Simulation summary

HSE06@PBE predicts that rhombohedral Zr3Sn3N8 [R3m] (using the Zr3Ge3N8 cell parameters) has a computed direct gap Eg,dir of 1.713 eV.
GGA-PBE predicts that rhombohedral YSc2Ga2N5 [R-3m] has a computed direct gap Eg,dir of 1.645 eV.
HSE predicts that a freestanding sheet of GeBi2Te4 (in-plane εxx = εyy = +2%) has a computed direct gap Eg,dir of 0.729 eV.
HSE06+D3(BJ)-ATM gives rhombohedral MgCd2Zn2S5 [R3m] (at 2 GPa) a computed direct gap Eg,dir of 2.692 eV.
HSE06@PBE predicts that monoclinic PdZnP4 [Pc] has a computed direct gap Eg,dir of 1.418 eV.
DFT-LDA gives orthorhombic GeSi2O6 [C222] a computed direct gap Eg,dir of 4.669 eV.
HSE06@PBE gives orthorhombic LaPb2TaO6 [Pmm2] a computed direct gap Eg,dir of 3.213 eV.
optB88-vdW gives trigonal Rb2PtC2 [P-3m1] (using the K2PtC2 cell parameters) a computed direct gap Eg,dir of 1.245 eV.
DFT-LDA predicts that w-BN [P63mc] (+2% biaxial strain in the (0001) plane) has a computed direct gap Eg,dir of 7.979 eV. Measurements on BN (hexagonal (h-BN), P63/mmc) find a smallest direct gap of 6.45 eV (film, doped, 300 K, photocurrent excitation spectroscopy).
SCAN predicts that hexagonal ScZn2Se3F [P-6m2] has a computed direct gap Eg,dir of 1.608 eV.
GGA-PBE gives Li2TiWO6 [R3] a computed direct gap Eg,dir of 2.980 eV.
GGA-PBEsol predicts that rhombohedral Ga2S3 [R-3c] has a computed direct gap Eg,dir of 0.776 eV. In the lab, Ga2S3 (Cc) shows a band gap of 2.8 eV.
r²SCAN predicts that hexagonal MgZn2O3 [P6_3mc] (at 6 GPa) has a computed direct gap Eg,dir of 1.956 eV. In the lab, MgZn2O3 (alloy, P63mc) shows a band gap of 3.99 eV (film, optical transmission).
PBE0 predicts that rhombohedral InGaO3 [R3c] (-0.8% isotropic strain within the (0001) plane) has a computed direct gap Eg,dir of 4.249 eV. In experiments on unstrained InGaO3 (β-Ga2O3 type, C2/m), the band gap is 3.3 eV (approximate).
optB88-vdW gives WSTe [R3m] (+1% biaxial strain in the (0001) plane) a computed direct gap Eg,dir of 1.316 eV.
PBEsol+D3(BJ) gives monoclinic CdZn2SeTe2 [Cm] (+2.4% isotropic strain within the (010) plane) a computed direct gap Eg,dir of 0.342 eV.